Calculated properties

DFT-PBEsol gives rhombohedral Ba10N5ClBr4 (space group No. 166) (ε_[11-20] = +1.5%, uniaxial) an E_strained − E_unstrained of 0.856 meV atom⁻¹ and a σ (uniaxial, tension positive) of 0.658 GPa.

DFT-PBEsol predicts that monoclinic Ge2ScSbTe5 (space group No. 8) has a calculated direct band gap of 0.559 eV.

DFT-PBE gives vacancy-ordered double perovskite Cs2TeCl6 (3 GPa) a calculated bandgap of 2.24 eV. Measurements on Cs2TeCl6 (Fm-3m) at ambient pressure find an optical gap of 2.51 eV (powder, optical absorption edge).

PET-OMat-S (machine-learned potential) gives tetragonal Fe-Co-Pt-Ni compound Fe7CoPtNi5 (space group No. 99) (remark: without LO-TO splitting) a highest phonon wavenumber at q = 0 (without LO–TO splitting) of 279 cm-1.

DFT-PBE gives orthorhombic GaAl3PSbAs2 (space group No. 38) ((001)-plane biaxial strain: +3.6%, cell clamped out of plane) an E_strained − E_unstrained of 26.20 meV atom⁻¹ and a mean in-plane normal stress in the tension-positive convention of 4.442 GPa.

LAK gives Pd2Ni2SiGe3 (space group Pm) (remark: doubtful: it includes the strain energy of another functional's geometry) an enthalpy of formation of -0.21 eV atom⁻¹.

PBE+D3(BJ) gives monoclinic In2GaSe2S (space group No. 8) (+0.8% (100) biaxial strain) a distance from In to its farthest first-shell neighbor of 2.768 Å and an out-of-plane strain ε_⊥ for the (100) orientation of -0.512 %.

DFT (LDA) gives monoclinic PbCdTe2 (lead cadmium telluride) (space group No. 8) (remark: doubtful) a mean atomic volume of 29.9 Å^3/atom.

DFT-r2SCAN gives Sc4InN5 (space group Immm) (+3% biaxial strain in the (001) plane) an E_strained − E_unstrained of 28.18 meV atom⁻¹ and a mean in-plane normal stress in the tension-positive convention of 12.66 GPa.

r²SCAN+D3(BJ) gives AlB3N4 (space group Imm2) an electron effective mass of 0.64 m₀.

PW91 gives a sheet of TiSe2 (-1.2% biaxial strain in its plane) a D(E) averaged from about 0.2 eV below to about 0.2 eV above E_F of 0.300 states/eV per atom, an E_strained − E_unstrained of 3.484 meV atom⁻¹ and a mean normal membrane stress (tension positive) of -0.947 N/m.

DFT-PBE gives Ga2NAs (space group P3m1) (+1.5% shear strain between [11-20] and [1-100]) (remark: doubtful) an E_strained − E_unstrained of 0.075 meV atom⁻¹.

PET-OMat-S (machine-learned potential) predicts that Y6ScGaN8 (space group C2/m) has a bulk modulus B of 157 GPa.

DFT-PBEsol gives rhombohedral Ni-Cu-Sn compound Ni3Cu3Sn2 (space group No. 160) a density of 9.595 g/cm^3, a mean distance to the closest neighbouring atom of 2.557 Å, a unit-cell edge length a of 4.192 Å, a unit-cell edge length c of 20.60 Å and an average distance from the Ni site to its 14 nearest neighbors of 2.739 Å.

WC gives tetragonal In5AlAs6 (indium aluminum arsenide) (space group No. 115) (keeping the In5AlP6 lattice) a calculated bandgap of 0.61 eV.

DFT-PBEsol gives rock-salt CdTe a mean atomic volume of 27.1 Å^3/atom. In the lab, CdTe (F-43m) shows a volume of 34.01 Å³/atom (diffraction).